Computed values

## SiSbCl (space group P3m1, no. 156)
WC results
average Fermi velocity: 4.128 10⁵ m/s

## ordered Ge₁.₅Si₁.₅N₄ (space group C2, no. 5), uniaxial strain ∥ [001]: -3%
PBE+D3(BJ) results
computed electronic band gap: 2.82 eV

## VSbO₃ (space group P4mm, no. 99)
LDA results
remark: not the ground state; doubtful: it includes the strain energy of another functional's geometry
E_f: -1.96 eV/atom

## ScInZn₃O₆ (space group R3m, no. 160), uniaxial strain ∥ [112̄0]: +1%
PET-OMAD-S (machine-learned potential) results
E_strain: 0.511 meV per atom
σ (uniaxial, tension positive): 1.300 GPa

## FeZnAsCl (space group Cm), +2.4% biaxial strain in the (001) plane
LAK results
highest spin magnetic moment among all atomic sites: 3.417 μB

## CuBa₂O₂Br (space group R3̄m, no. 166), lattice fixed to that of Sr₂CuO₂Br
revTPSS results
computed direct gap Eg,dir: 2.289 eV

## ordered VW₀.₅Mo₀.₅Te₄ (space group P3m1, no. 156), -0.5% biaxial strain parallel to (0001)
rev-vdW-DF2 results
net magnetization: 0.14 μB per atom

## quartz (SiO₂) (space group P3₂21, no. 154), under 10 GPa pressure
PBE results
remark: doubtful
hole conductivity effective mass (directional harmonic mean): 3.876 m_e

## ordered In₀.₆Ga₀.₄P (space group R3m, no. 160), uniaxial strain ∥ [112̄0]: -0.75%
PET-OMat-S (machine-learned potential) results
E_strain: 0.429 meV per atom
σ (uniaxial, tension positive): -0.736 GPa

## cubic SrTiO3 (space group Pm-3m)
GW (G0W0 from PBE) results
computed direct gap Eg,dir: 3.548 eV
measured: smallest direct gap = 3.85 eV (spectroscopic ellipsometry at room temperature)

## Co3NiCu3In (space group P-6m2)
LAK results
D(E) averaged from about 0.2 eV below to about 0.2 eV above EF: 0.704 states/eV per atom
spin polarization near the Fermi level: -63.59 %
highest spin magnetic moment among all atomic sites: 1.938 μB

## cubic perovskite CdCsF₃ (space group Pm3̄m, no. 221)
RPBE+D3 results
electron effective mass: 0.42 m_e

## CSi₃ (space group C2, no. 5)
r2SCAN+rVV10 results
D(E) averaged from about 0.2 eV below to about 0.2 eV above EF: 0.239 states/eV per atom

## CuPt-ordered Ga2AsSb (space group R3m), -2.25% biaxial strain in the (0001) plane
LDA results
mean atomic volume: 24.2 Å3/atom

## PtPdNi2Si4 (space group Pm), +0.8% biaxial strain in the (001) plane
PBEsol results
length of lattice vector a: 5.399 Å
unit-cell parameter b: 3.464 Å
c-axis lattice parameter: 5.758 Å
volumetric mass density: 8.192 g/cm3
mean nearest-neighbour distance: 2.343 Å
shortest Ni–neighbor distance in the first coordination shell: 2.338 Å

## ordered Na₀.₅Li₀.₅Te₀.₂₅Se₀.₇₅ (space group P3m1, no. 156)
MACE-MPA-0+D3(BJ) (machine-learned potential) results
lowest ω_opt(Γ) (< 0 if imaginary): -25.59 cm^-1

## 4H-CdI₂
SevenNet-l3i5+D3(BJ) (machine-learned potential) results
relative total energy (R3m phase taken as zero): 0.30 meV per atom

## Ga2PAs (space group Cm), -1.6% uniaxial strain along [001]
GLLB-SC results
computed direct gap Eg,dir: 1.624 eV
measured: GaP0.5As0.5 (alloy, F-43m): smallest direct gap = 2.04 eV (polycrystal, 1e+17 carriers per cm³, 300 K, electroreflectance)

## L12 TiCo3 (space group Pm-3m), -1% biaxial strain in the (110) plane
PET-OMat-S (machine-learned potential) results
E_strain: 2.530 meV per atom
average in-plane stress (tensile positive): -3.671 GPa

## tetragonal Mo₂B, -2% biaxial strain parallel to (001)
MACE-MPA-0 (machine-learned potential) results
mean atomic volume: 11.8 Å3/atom
measured: unstrained Mo2B (I4/mcm): volume = 12.15 Å³/atom (diffraction)

## Al₃W (space group I4/mmm, no. 139)
EAM (force field) results
remark: without LO-TO splitting
maximum zone-center phonon frequency (no LO-TO splitting): 279 cm^-1

## Ag₂La (space group Imma, no. 74), lattice fixed to that of LaZn₂
PBEsol results
D(E) averaged from about 0.2 eV below to about 0.2 eV above EF: 0.709 states/eV per atom

## Sb2O5 (space group P21/c), at 2.5 GPa
r2SCAN results
mean atomic volume: 11.3 Å3/atom
measured: Sb2O5 (C2/c) at ambient pressure: volume = 11.37 Å³/atom (diffraction)

## PbSiAs₂ (space group R3m, no. 160)
PBE+D3(BJ) results
mean atomic volume: 28.4 Å3/atom

## TaSbS₅ (space group I4mm, no. 107)
r2SCAN results
remark: doubtful: it includes the strain energy of another functional's geometry
E_f: -0.22 eV/atom

## AgW (space group Cmmm, no. 65)
PBE results
D(E) averaged from about 0.2 eV below to about 0.2 eV above EF: 0.665 states/eV per atom
average Fermi velocity: 5.794 10⁵ m/s

## PdSb₂ (space group Pa3̄, no. 205), uniaxial strain ∥ [110]: -3%
CHGNet 0.3.0 (machine-learned potential) results
mean atomic volume: 23.6 Å3/atom
measured: unstrained PdSb2 (Pa-3): volume = 22.45 Å³/atom (diffraction)

## Sr3LaTa3O12 (space group R3m)
SevenNet-0 (machine-learned potential) results
E_f: -3.11 eV/atom

## ordered Mg₀.₂₅Cd₀.₂₅Zn₀.₅O (space group Amm2, no. 38)
PBE results
longest O–X distance (X = first-shell neighbor): 2.253 Å

## YLa₅O₉ (space group Cm, no. 8), -1.2% biaxial strain parallel to (010)
PBEsol results
longest O–X distance (X = first-shell neighbor): 3.159 Å
strain along the (010) plane normal: 1.210 %

## ordered Cd₀.₅Zn₀.₅Ga₂O₄ (space group F4̄3m, no. 216)
PBE results
remark: doubtful
hole conductivity effective mass (directional harmonic mean): 1.949 m_e

## ordered Ta₀.₅Nb₀.₅C (space group P4/mmm, no. 123), uniaxial strain ∥ [110]: +1.5%
PBEsol results
remark: without LO-TO splitting
maximum zone-center phonon frequency (no LO-TO splitting): 622 cm^-1